{"formula": "ZnCs3Br5", "sg": "No. 140", "xc": "DFT (r2SCAN)", "calculated minimum direct band gap [eV]": 4.387}
{"formula": "Sc2YLaO6", "sg": "No. 164", "case": "(0001) in-plane biaxial strain of -0.5%", "xc": "DFT (PBE)", "total energy per atom referenced to zero strain [meV/atom]": 0.602, "average of the two in-plane principal stresses (tension taken as positive) [GPa]": -1.191}
{"formula": "In3B5N8", "sg": "P3m1", "xc": "SevenNet-l3i5 (machine-learned potential)", "remark": "doubtful: it includes the strain energy of another functional's geometry", "enthalpy of formation [eV atom⁻¹]": 0.19}
{"formula": "ilmenite NaSbO3", "sg": "No. 148", "case": "(0001) in-plane biaxial strain of +0.5%", "xc": "DFT (r2SCAN)", "volume [Å³ per atom]": 13.0, "experimental value": "unstrained NaSbO3 (R-3): volume = 12.92 Å³/atom (diffraction)"}